Simulation summary

formula; symmetry; system; theory; remark; result; observed
InN; F-43m; Mn substituting for In, 1 in 16; AM05; -; "total spin magnetic moment of the cell 0.002 μ_B; maximum local spin moment 0.001 μ_B"; -
tetragonal AlPO4; I-4; Ga-for-Al substitution (GaAl), 1 of 5 replaced; PET-OMat-S (machine-learned potential); -; substitution energy E_sub 3.28 eV; -
Co; -; (0001) slab, ca. 12 Å thick, outermost cobalt exchanged for rhodium; DFT (PBE); -; work function 5.21 eV; -
trigonal CoPtNi; P3m1; -; EAM (force field); -; "elastic stiffness coefficient c44 53.81 GPa; Poisson's ratio νH in the Hill approximation 0.360"; -
monoclinic ordered Cd0.2Zn0.8O; Cm; neutral missing Zn atom (VZn) (site 3 of 4), 30-site supercell; DFT-LDA; doubtful: the moment doesn't fit the electron count, so bands are partly filled on this k-mesh; "total spin magnetic moment of the cell 1.784 μ_B; maximum local spin moment 0.397 μ_B"; -
trigonal ordered Ga0.5Al0.5N; P3m1; Si-for-Al substitution (SiAl) (site 3 of 3), x_Si = 16.7%; DFT (r2SCAN); -; "a-axis length 3.152 Å; unit cell dimension c 15.26 Å; ⟨dNN⟩ (dopant site, 4-fold coordination) 1.856 Å; ΔV_atom/V_atom 0.299 %"; -
monoclinic FeTaO4; P21/c; -; DFT (PBE); -; maximum local spin moment 3.833 μ_B; FeTaO4 (P42/mnm): ordered moment 2.96 μB (for Fe, 77 K)
diaspore (HAlO2); -; (110) facet, film 5.5 angstroms in thickness; MACE-MPA-0 (machine-learned potential); doubtful: the cells may differ in a second way, such as a distortion that only some of them made, so their differences needn't come from the stated change; surface energy γ 1.02 J m-2; HAlO2 (boehmite, Cmcm): mean surface energy 0.5 J/m² (surface enthalpy)
tetragonal Nb5Te4; I4/m; -; DFT (PBE); -; average DOS within approximately ±0.4 eV of the Fermi level 0.594 states/eV per atom; -
wurtzite CdSe(10-10) surface; -; film 15.2 angstroms in thickness; DFT (PBEsol); -; ionization potential (IP) 5.74 eV; CdSe (P63mc): ionisation energy 6.65 eV
monoclinic MoCrSi4; C2/m; -; DFT (PBEsol); -; theoretical Eg 0.00 eV; -
monoclinic Hf2TiS6; C2/m; two-dimensional structure, 2-layer slab; r2SCAN+D3(BJ); -; cleavage energy Ecl 0.37 J m-2; -
monoclinic Sn2Pt2SbS7; Cm; dopants close together; r2SCAN+D3(BJ); doubtful; defect–defect interaction energy (negative if attractive) 0.669 eV; -
monoclinic NbSiC2; Cm; Sb-for-Si substitution (SbSi) (site 2 of 2), +1.2% biaxial strain in the (11-20) plane (indexed on the ordered cell), 25% Sb doping; DFT (PBEsol); -; average DOS within approximately ±0.4 eV of the Fermi level 0.322 states/eV per atom; -
monoclinic In3Cu5O4; P2; -; DFT (r2SCAN); -; theoretical Eg 0.00 eV; -
cubic MgAg2La(110) surface; Fm-3m; film 5.0 angstroms in thickness; r2SCAN+D4; -; average DOS within approximately ±0.2 eV of the Fermi level 0.802 states/eV per atom; -
cubic TiTaRu2(110) surface; Fm-3m; film 8.8 angstroms in thickness; r2SCAN+rVV10; doubtful; average DOS within approximately ±0.2 eV of the Fermi level 0.647 states/eV per atom; -
InGaAlP3; Imm2; -; DFT (PBE); -; "a-axis length 3.987 Å; unit cell dimension b 3.993 Å; unit cell dimension c 17.02 Å"; -
rhombohedral CdBe4S3Se2; R3m; neutral Se-on-S antisite (SeS) (site 1 of 3), 40-site supercell; B3LYP; -; "theoretical width of the largest electronic gap close to EF 3.627 eV; theoretical highest occupied to lowest unoccupied eigenvalue gap 3.627 eV"; -
orthorhombic MoP2(010) surface; Cmc21; film 22.3 angstroms in thickness; DFT (PBE); doubtful: it includes the strain energy of another functional's geometry; surface energy γ 1.28 J m-2; -
triclinic In2Ga6P6SbAs; P1; -; DFT (PBEsol); -; CBM effective mass 0.07 mₑ; -
hexagonal TiCrN2; P-6; -; AM05; doubtful: it includes the strain energy of another functional's geometry; formation enthalpy -1.10 eV per atom; -
CuO; -; two-dimensional structure; PBE+D3; -; average DOS within approximately ±0.4 eV of the Fermi level 0.455 states/eV per atom; -
r-BN; R3m; two-dimensional structure, 5-layer slab; LDA (VWN); -; directional harmonic mean hole mass ⟨1/mh*⟩⁻¹ 1.104 mₑ; -
cubic ZnSe; -; -; DFT (PBEsol); -; "a-axis length 5.631 Å; ρ 5.370 g/cc; average nearest-neighbor distance 2.438 Å; average distance d_avg from Se to the 4 nearest atoms 2.438 Å"; a = 5.669 Å (zincblende, 298 K), density 5.263 g/cm³
α-cristobalite SiO2; P41212; -; RPBE; -; volume per atom 14.2 A^3/atom; volume 14.27 Å³/atom (296 K, diffraction)
AlGa3N2As2; Fmm2; -; SevenNet-0 (machine-learned potential); -; volume per atom 16.9 A^3/atom; -
trigonal Nb2C(11-20) surface; P-3m1; film 7.8 angstroms in thickness; DFT (PBEsol); doubtful: it includes the strain energy of another functional's geometry; surface energy γ 3.29 J m-2; -
Cd3Br4Cl2; P-1; -; PET-OMat-S+D3(BJ) (machine-learned potential); -; bulk modulus B 19 GPa; -
TiNi2AuZn2; P4mm; -; DFT (PBE); -; "a-axis length 2.956 Å; unit cell dimension c 9.530 Å"; -
Sc2Co; I4/mcm; (101) surface, 8.4 Å film; DFT (r2SCAN); -; average DOS within approximately ±0.2 eV of the Fermi level 1.083 states/eV per atom; -
Sb2S3; R-3m; I substituting for S (3-fold site), 1 in 21; rev-vdW-DF2; -; substitution energy E_sub 0.33 eV; -